DFT results

DFT-PBEsol predicts that GaN has an average volume per atom of 11.4 Å3/atom. As measured, it has a volume of 11.52 Å³/atom (diffraction).

DFT (LDA) gives cubic Ru3V in Pm-3m, cubic a ΔH_f of -0.07 eV per atom.

PBEsol on HSE06 bands + spin-orbit coupling predicts that rhombohedral Al4C3 (under biaxial strain of -0.75% in the (11-20) plane) has a mean mobility of electrons over crystal directions at 300 K of 251.7 cm² V⁻¹ s⁻¹, an average electron mobility in the strained plane at 300 K of 130.8 cm² V⁻¹ s⁻¹, an out-of-plane electron mobility at 300 K under in-plane strain of 493.5 cm² V⁻¹ s⁻¹, a μ_p at 300 K (isotropic average) of 43.73 cm² V⁻¹ s⁻¹, a mean mobility of holes parallel to the strained plane at 300 K of 51.54 cm² V⁻¹ s⁻¹ and a hole drift mobility perpendicular to the plane of strain (T = 300 K) of 28.12 cm² V⁻¹ s⁻¹.

hybrid DFT (HSE06) predicts that orthorhombic SnGe in Pmna, orthorhombic has an average volume per atom of 28.7 Å3/atom.

MS-B86bl gives trigonal WNbTa2C2 in P3m1, trigonal an average volume per atom of 13.5 Å3/atom.

PET-OMAD-S (machine-learned potential) gives orthorhombic Cd4HgSe4Te in Imm2, orthorhombic a G_H of 13.97 GPa, a Young's modulus (Voigt–Reuss–Hill average) of 38.24 GPa, a polycrystalline Poisson's ratio ν (Hill average) of 0.369, a longitudinal wave speed c_L in a polycrystal of 3.303 km/s, a transverse acoustic velocity v_T in polycrystalline form of 1.504 km/s and a Debye temperature derived from elastic moduli of 163.5 K.

DFT-PBEsol predicts that SnGe5C2 in Cmm2 (at 8 GPa) has a density of states N(E) averaged over approximately E_F ± 0.2 eV of 0.187 states/eV per atom.

DFT (r2SCAN) predicts that tetragonal CdBe4Te5 in I-4m2, tetragonal has a ΔH_f of -0.45 eV per atom.

DFT-PBEsol predicts that TaPt3 in P4/mmm has an average volume per atom of 15.5 Å3/atom. When TaPt3 (Pmmn) is measured, the volume is 15.39 Å³/atom (diffraction).

DFT (r2SCAN) gives Pd (uniaxial strain ε = -0.8% along [111]) a ρ_0λ within the basal plane of 4.620 10⁻¹⁶ Ω m², an out-of-plane (c-axis) ρλ product of 4.187 10⁻¹⁶ Ω m², an E(ε) − E(0) of 0.452 meV/atom and an applied uniaxial stress (σ > 0 for tension) of -1.367 GPa.

SevenNet-0+D3(BJ) (machine-learned potential) gives zircon-type VLuO4 in I4_1/amd, tetragonal (under biaxial strain of +1.6% in the (001) plane) (remark: without LO-TO splitting) a highest optical phonon frequency at Γ of 869 1/cm. Experiment gives unstrained VLuO4 (I41/amd) a highest zone-centre phonon of 900 cm⁻¹ (single crystal, polarized micro-Raman spectroscopy).

LDA (VWN) gives orthorhombic Ni4Pt2Mn2Fe in Immm, orthorhombic (remark: not the ground state) a density of states N(E) averaged over approximately E_F ± 0.4 eV of 1.444 states/eV per atom, a spin polarization near the Fermi level of 20.06 % and a maximum site-projected spin moment of 2.609 μB.

DFT (r2SCAN) gives monoclinic Cr5Ti in C2/m, monoclinic (remark: without LO-TO splitting) a highest optical phonon frequency at Γ of 364 1/cm.

hybrid DFT (HSE06) gives Sr2PdPtAg2Ge4 in C222 an incompressibility of 79 GPa.

r2SCAN+SOC predicts that tetragonal Sn2TaNb5 in P-4m2, tetragonal has an average volume per atom of 18.6 Å3/atom.

r2SCAN+SOC predicts that Sn7Si in R3m (+1.5% biaxial strain in the (11-20) plane) has a density of states N(E) averaged over approximately E_F ± 0.2 eV of 0.051 states/eV per atom.